Computed values

EV93 gives orthorhombic BeSiN2 [Pna21] a calculated smallest direct gap of 5.769 eV.
evGW@r2SCAN predicts that monoclinic Au<sub>2</sub>GeS<sub>3</sub> [#9] has a calculated smallest direct gap of 0.959 eV.
DFT (LDA) gives w-aluminum nitride a calculated smallest direct gap of 4.271 eV. In the lab, AlN (P63mc) shows a band gap of 6.2 eV (wurtzite, 300 K, direct).
evGW@r2SCAN predicts that CdBe4SSe4 [I-4m2] has a calculated smallest direct gap of 3.732 eV.
M05-2X gives rhombohedral Mg<sub>3</sub>Zn<sub>2</sub>S<sub>3</sub>Se<sub>2</sub> [#160] a calculated smallest direct gap of 5.547 eV.
DFT-r2SCAN gives Mg3HgSe4 [P-43m] (+2.4% biaxial strain in the (111) plane, other dimensions held) a calculated smallest direct gap of 1.604 eV.
DD-r2SCANH gives orthorhombic Rb<sub>2</sub>K<sub>2</sub>Sr<sub>3</sub>CaSb<sub>4</sub> [#42] a calculated smallest direct gap of 2.542 eV.
DFT (LDA) gives orthorhombic AlO (aluminium monoxide) [#71] a calculated smallest direct gap of 2.202 eV.
DFT-HSE06 predicts that monoclinic Cs<sub>2</sub>NaInBr<sub>4</sub> [#10] has a calculated smallest direct gap of 3.828 eV.
DFT-PBEsol gives ZnTeO4 [P2/c] (+2.4% biaxial strain in the (010) plane) a calculated smallest direct gap of 0.795 eV.
HSEsol predicts that monoclinic MgCdZnO<sub>3</sub> [#11] has a calculated smallest direct gap of 2.700 eV.
r2SCAN+rVV10 predicts that hexagonal WMoS<sub>4</sub> [#187] has a calculated smallest direct gap of 1.607 eV. When WMoS4 (alloy, P63/mmc) is measured, the smallest direct gap is 1.92 eV (80 K, reflectance).